Simulation summary

RPBE predicts that a sheet of CrGaS<sub>2</sub>I<sub>2</sub> (remark: doubtful) has a valence band maximum below the vacuum level of 5.62 eV. PBE+D3(BJ) predicts that NbMoS2Se2 [P-6m2] (+3% biaxial strain in the (0001) plane) has an average DOS within approximately ±0.2 eV of the Fermi level of 0.515 states/eV per atom, a strain energy of 23.39 meV per atom and a direction-averaged in-plane stress σ<sub>ip</sub> (positive for tension) of 6.280 GPa. PBE predicts that double perovskite Sr<sub>2</sub>MgWO<sub>6</sub> [No. 87] (biaxially strained by +2% in the (001) plane, cell otherwise fixed) has a lowest Γ-point phonon frequency excluding acoustic modes (imaginary reported as negative) of -55.66 cm^-1. PET-MAD-S 1.6 (machine-learned potential) gives TiMoSi2 [Pmc21] a volume per atom of 14.2 Å^3/atom. PBE predicts that gallium scandium nitride (GaScN<sub>2</sub>) [No. 26] (at the lattice parameters of GaAlN<sub>2</sub>) has an orientationally averaged effective hole mass (harmonic average) of 1.711 mₑ. GFN1-xTB (tight binding) predicts that W<sub>4</sub>SSe<sub>6</sub>Te [No. 8] (ε<sub>biax</sub> = -1.5% in the (100) plane) has a strain energy of 5.247 meV per atom and a direction-averaged in-plane stress σ<sub>ip</sub> (positive for tension) of -3.111 GPa. HSE06@PBE predicts that GeSi3O8 [C2] (+1.5% biaxial strain in the (001) plane) has a calculated minimum direct band gap of 6.355 eV. PBE gives antiperovskite Co<sub>3</sub>SnC (ε<sub>biax</sub> = +2.4% in the (001) plane) a density of 8.728 g cm⁻³, an average nearest-neighbor distance of 2.088 Å, a shortest bond length from Co to its first coordination sphere of 1.889 Å, a longest Co bond length in the first coordination shell of 1.967 Å and a strain along the (001) plane normal of -1.654 %. HSE06@PBE gives magnesium zinc oxide (MgZn<sub>2</sub>O<sub>3</sub>) [No. 44] (uniaxial strain ε = +1.2% along [001]) a calculated band gap of 3.24 eV. When MgZn2O3 (alloy, P63mc) is measured, the band gap is 3.99 eV (film, optical transmission). r2SCAN predicts that intermetallic Fe<sub>7</sub>W [No. 229] (remark: doubtful: it includes the strain energy of another functional's geometry) has an E<sub>form</sub> of 0.10 eV/atom. PET-MAD-S 1.6 (machine-learned potential) gives InAlNSb [Cm] (-1% biaxial strain in the (010) plane) a volume per atom of 19.8 Å^3/atom. PET-OMat-S (machine-learned potential) gives Mg3PAs [Pmm2] (+2% biaxial strain in the (001) plane) a strain energy of 6.149 meV per atom and a direction-averaged in-plane stress σ<sub>ip</sub> (positive for tension) of 2.061 GPa. RPBE gives zirconium titanium nitride (ZrTi<sub>7</sub>N<sub>4</sub>) [No. 38] (uniaxial strain ε = -3% along [001]) an average DOS within approximately ±0.4 eV of the Fermi level of 0.542 states/eV per atom, a strain energy of 13.01 meV per atom and a tension-positive uniaxial stress of -10.84 GPa. PBE gives intermetallic Dy<sub>2</sub>NiAl<sub>7</sub> [No. 109] an a-axis length of 5.878 Å and a unit cell dimension c of 21.75 Å. PBEsol+D3(BJ) predicts that Bi<sub>3</sub>Sb<sub>3</sub>Se<sub>4</sub>S<sub>2</sub> [No. 156] (at 4.5 GPa) has an average DOS within approximately ±0.4 eV of the Fermi level of 0.160 states/eV per atom. RPBE gives a sheet of molybdenum selenide (MoSe<sub>2</sub>) a valence band maximum below the vacuum level of 5.23 eV.